When HfV2N [P4/nmm] is calculated with DFT (PBEsol) (remark: without LO-TO splitting), the top zone-centre optical mode is 547 cm⁻¹. When CO [Pnma] is calculated with PBEsol+D3(BJ) (remark: doubtful: it relaxed to a cell whose proportions differ from the given one's by over 8%; without LO-TO splitting), the top zone-centre optical mode is 2187 cm⁻¹. In experiments on CO (P213), the highest zone-centre phonon is 2139 cm⁻¹ (Raman scattering). We ran DFT (PBEsol) on MoPt2-type VPt2 (+1% (001) biaxial strain) (remark: without LO-TO splitting) and found that its top zone-centre optical mode is 221 cm⁻¹. We ran PET-OMat-S (machine-learned potential) on trigonal scandium zirconium nitride (ScZr2N3) [P-3m1, trigonal] (remark: without LO-TO splitting) and found that its top zone-centre optical mode is 529 cm⁻¹. We ran DFT (PBEsol) on In2Al2PSb3 [P3m1] (remark: without LO-TO splitting) and found that its top zone-centre optical mode is 405 cm⁻¹. When hexagonal zirconium(IV) sulfide [P63mc, hexagonal] (+3% [11-20] uniaxial strain) is calculated with r2SCAN+D3(BJ) (remark: without LO-TO splitting), the top zone-centre optical mode is 344 cm⁻¹. Experiment gives unstrained ZrS2 (1T trigonal (phase I), P-3m1) a highest zone-centre phonon of 332.7 cm⁻¹ (powder, Raman scattering). When MgHgBeS3 [Imm2] (-3% biaxial strain in the (001) plane) is calculated with DFT (PBEsol) (remark: without LO-TO splitting), the top zone-centre optical mode is 555 cm⁻¹. When tetragonal magnesium beryllium zinc sulfide (MgBe2ZnS4) [P-42m, tetragonal] is calculated with SevenNet-0 (machine-learned potential) (remark: without LO-TO splitting), the top zone-centre optical mode is 526 cm⁻¹. We ran DFT (PBEsol) on hexagonal intermetallic Hf2TiMnAl3 [P6mm, hexagonal] (remark: without LO-TO splitting) and found that its top zone-centre optical mode is 504 cm⁻¹. We ran DFT (PBEsol) on calcite calcium carbonate [R-3c, rhombohedral] (+2.25% (10-10) biaxial strain) (remark: without LO-TO splitting) and found that its top zone-centre optical mode is 1423 cm⁻¹. In the lab, CaCO3 (calcite, R-3c) shows a highest zone-centre phonon of 1440 cm⁻¹ (powder, film, micro-Raman). We ran BEEF-vdW on LaAg [Cmcm] (remark: without LO-TO splitting) and found that its top zone-centre optical mode is 118 cm⁻¹. We ran r2SCAN meta-GGA on K3Ta2PO9 [P-3m1] (remark: without LO-TO splitting) and found that its top zone-centre optical mode is 915 cm⁻¹. When hexagonal scandium cobalt aluminum germanide (Sc3CoAl3Ge2) [P-62m, hexagonal] (+1.5% biaxial strain in (10-10), no Poisson relaxation) is calculated with DFT (PBEsol) (remark: without LO-TO splitting), the top zone-centre optical mode is 377 cm⁻¹. We ran MEAM (force field) on B19 TiPt (+4.5% [001] uniaxial strain) (remark: without LO-TO splitting) and found that its top zone-centre optical mode is 311 cm⁻¹. When orthorhombic CdZn3SeTe3 [Pmm2, orthorhombic] is calculated with PET-OMat-S (machine-learned potential) (remark: without LO-TO splitting), the top zone-centre optical mode is 186 cm⁻¹. We ran DFT (PBEsol) on rhombohedral nickel rhodium fluoride (NiRhF6) [R-3, rhombohedral] (remark: without LO-TO splitting) and found that its top zone-centre optical mode is 559 cm⁻¹. When monoclinic Sr2Ca2Mg2AsP3 [Cm, monoclinic] (+2.25% shear, axes [001] and [010]) is calculated with DFT (PBEsol) (remark: without LO-TO splitting), the top zone-centre optical mode is 346 cm⁻¹. We ran DFT (PBEsol) on monoclinic Y4VP2Se [P2/m, monoclinic] (remark: without LO-TO splitting) and found that its top zone-centre optical mode is 315 cm⁻¹. We ran HISS+SOC on tetragonal lithium strontium arsenide (LiSrAs) [P4/nmm, tetragonal] (remark: without LO-TO splitting) and found that its top zone-centre optical mode is 397 cm⁻¹. We ran r2SCAN meta-GGA on monoclinic GaAl2As2Bi [Cm, monoclinic] (remark: without LO-TO splitting) and found that its top zone-centre optical mode is 353 cm⁻¹. We ran HSE06 hybrid DFT on L12 TiIr3 [Pm-3m] (+2% biaxial strain in the (001) plane, other dimensions held) (remark: without LO-TO splitting) and found that its top zone-centre optical mode is 183 cm⁻¹. We ran MACE-MPA-0 (machine-learned potential) on tetragonal lanthanum platinum silicide (LaPtSi) [I41md, tetragonal] (remark: without LO-TO splitting) and found that its top zone-centre optical mode is 279 cm⁻¹. We ran DFT (PBEsol) on tetragonal intermetallic HfCu5Al [P4/mmm, tetragonal] (remark: without LO-TO splitting) and found that its top zone-centre optical mode is 324 cm⁻¹. We ran DFT-LDA on tetragonal intermetallic Ru2CuAl3 [P4/mmm, tetragonal] (remark: without LO-TO splitting) and found that its top zone-centre optical mode is 384 cm⁻¹. When monoclinic KRbMg3GeP4 [P2, monoclinic] is calculated with PET-MAD-S 1.6+D3(BJ) (machine-learned potential) (remark: without LO-TO splitting), the top zone-centre optical mode is 388 cm⁻¹. When trigonal scandium silver sulfide (ScAgS2) [P3m1, trigonal] is calculated with DFT (PBEsol) (remark: without LO-TO splitting), the top zone-centre optical mode is 356 cm⁻¹. When hexagonal cesium scandium sulfide (CsScS2) [P63/mmc, hexagonal] (-1.5% [1-100] uniaxial strain) is calculated with MACE-MPA-0+D3(BJ) (machine-learned potential) (remark: without LO-TO splitting), the top zone-centre optical mode is 381 cm⁻¹. When cubic titanium tantalum nitride (Ti3TaN) [Pm-3m, cubic] is calculated with r2SCAN meta-GGA (remark: without LO-TO splitting), the top zone-centre optical mode is 578 cm⁻¹. When trigonal Ti2Mo2S5Te3 [P3m1, trigonal] (+1.5% [1-100] uniaxial strain) is calculated with rVV10 (remark: without LO-TO splitting), the top zone-centre optical mode is 402 cm⁻¹. When cubic intermetallic Ni3Zn [Pm-3m, cubic] (at the lattice parameters of Ni3Al) is calculated with HSE06 hybrid DFT (remark: without LO-TO splitting), the top zone-centre optical mode is 286 cm⁻¹. We ran r2SCAN meta-GGA on trigonal TiMo3Si2C6 [P3m1, trigonal] (uniaxial ε_[0001] = +1.5%, ε⊥ = 0) (remark: without LO-TO splitting) and found that its top zone-centre optical mode is 739 cm⁻¹. We ran r2SCAN meta-GGA on rhombohedral intermetallic NiMn [R-3m, rhombohedral] (remark: without LO-TO splitting) and found that its top zone-centre optical mode is 275 cm⁻¹.